Computed values

compound, space group, experimental value, theory, V/N [Å^3/atom]
Y2TaNbO8, P2, -, PBEsol, 12.1
rock-salt SnSb, Fm-3m, volume 28.79 Å³/atom (diffraction), SevenNet-l3i5 (machine-learned potential), 29.7
rock-salt SrTe, Fm-3m, -, PBE, 37.7
MoSTe, "P6₃mc, hexagonal", -, LDA, 20.3